GePb$_2$Te$_3$ (P-3m1), external pressure of 6 GPa
functional: PBEsol
cell volume per atom: 27.8 Å³/atom

Pb$_4$S$_3$Te (Amm2)
functional: PBEsol
cell volume per atom: 27.7 Å³/atom

CdZn3Se4 (P-4m2), -1.5% biaxial strain in the (110) plane
functional: PBEsol
cell volume per atom: 23.4 Å³/atom

SnTl$_2$ZnAs$_4$ (I-42m)
functional: LDA
cell volume per atom: 26.5 Å³/atom

AuNO$_3$ (R-3c)
functional: MS0
cell volume per atom: 13.5 Å³/atom

Sn2CSi (P-6m2)
functional: LDA
cell volume per atom: 20.3 Å³/atom

IrTaGe (F-43m)
functional: r2SCAN
cell volume per atom: 17.9 Å³/atom

CuTi$_6$Te$_2$ (P-62m)
functional: HISS
cell volume per atom: 17.2 Å³/atom

RuMo$_2$TiN$_4$ (P-3m1)
functional: SevenNet-0 (machine-learned potential)
cell volume per atom: 10.2 Å³/atom

In$_2$Sc$_3$N$_5$ (R-3m)
functional: r2SCAN
cell volume per atom: 11.9 Å³/atom

InNi$_5$ (Cmmm)
functional: r2SCAN+rVV10
cell volume per atom: 11.8 Å³/atom

CsK2SbO4 (I-42m), at 5 GPa
functional: r2SCAN+D3(BJ)-ATM+SOC
cell volume per atom: 19.0 Å³/atom

La$_2$AsSe (P4/mmm)
functional: LDA+SOC
cell volume per atom: 27.3 Å³/atom

GaMn$_3$ (Fm-3m)
functional: r2SCAN
remark: not the ground state
cell volume per atom: 14.6 Å³/atom

C38-type AlMnGe, -1% (110) biaxial strain
functional: MACE-MPA-0 (machine-learned potential)
cell volume per atom: 14.6 Å³/atom
lab value: unstrained AlMnGe (P4/nmm): volume = 15.15 Å³/atom (diffraction)

SnMgO$_3$ (Imma)
functional: PBEsol
cell volume per atom: 11.4 Å³/atom

In$_3$Hg$_2$CdSb$_3$O$_3$ (Cm)
functional: MACE-MPA-0 (machine-learned potential)
cell volume per atom: 30.1 Å³/atom

In$_2$AuNi (P-3m1)
functional: r2SCAN
cell volume per atom: 19.6 Å³/atom

IrNaTe$_2$ (P6$_3$/mmc), -0.75% (0001) biaxial strain
functional: PBE0
cell volume per atom: 25.7 Å³/atom

Zn3Ag (P-6m2)
functional: TM
cell volume per atom: 14.6 Å³/atom

kesterite-type ZnAg$_2$GeSe$_4$
functional: LDA
cell volume per atom: 23.3 Å³/atom

ZnNaCs$_2$F$_6$ (Fm-3m), external pressure of 8 GPa
functional: r2SCAN+D3(BJ)
cell volume per atom: 14.2 Å³/atom

Hg$_4$CdSe$_2$Te$_3$ (I-4m2)
functional: Stillinger-Weber (force field)
cell volume per atom: 31.5 Å³/atom

MnRuNiAl (F-43m), +2.25% uniaxial strain along [001]
functional: SCAN+rVV10
cell volume per atom: 12.5 Å³/atom